[HISS+SOC] TaAlC2 (space group P4/mmm), same cell size and shape as HfAlC2: calculated band gap = 0.0 eV
[r2SCAN] CaPtAs (space group P-6m2), same cell size and shape as LaPtAs: calculated band gap = 0.0 eV [experiment: unstrained CaPtAs (I41md): band gap = 0 eV (a metal, no gap)]
[BLYP] Ta2WGe2Si4 (space group C222): density of states within about 0.2 eV of the Fermi level = 0.218 states/eV per atom
[vdW-DF-cx] GeSe2 (germanium diselenide) (space group P6_3mc): density of states within about 0.2 eV of the Fermi level = 0.300 states/eV per atom
[HSE06] KAg2SbSe4 (space group I-42m): energy of formation = -0.5 eV per atom
[r2SCAN] Mg6SeTe5 (space group R3), ε_biax = +1% in the (10-10) plane: energy relative to the unstrained cell = 1.221 meV/atom, mean in-plane stress, positive in tension = 0.607 GPa
[mTASK] Al5PN2Sb2 (space group Imm2): calculated band gap = 0.0 eV
[vdW-DF3-opt1] SrAl2O4 (strontium aluminate) (space group Pnma), P = 2.5 GPa: calculated smallest direct gap = 4.589 eV [experiment: SrAl2O4 (P21) at ambient pressure: optical gap = 6.5 eV (onset of fundamental absorption in VUV spectra)]
[rev-vdW-DF2] K2GeBr4 (space group C2/m): volume = 32 Å³ per atom
[LDA] Ge4SSe2Te (space group P4/mmm) (remark: doubtful: it includes the strain energy of another functional's geometry): energy of formation = -0.2 eV per atom
[PBEsol] CaAgPO4 (space group I-4): static permittivity = 7
[r2SCAN] BeCdHgZnS4 (space group Pm): mean electron mass = 0.19 electron masses
[r2SCAN] LaHfNbO6 (space group P-31c): lattice constant a = 5.393 Å, lattice constant c = 10.23 Å, density = 6.526 g/cm³, mean distance to the nearest neighbour = 2.055 Å
[SG4] Be2PbSiP4 (space group I-4): density of states within about 0.2 eV of the Fermi level = 0.031 states/eV per atom
[PET-OMAD-S (machine-learned potential)] Cu2CdPbS2Se2 (space group C2) (remark: without LO-TO splitting): top optical phonon = 282 cm⁻¹
[HSE06] Ta5Ru (space group Cmmm): volume = 17 Å³ per atom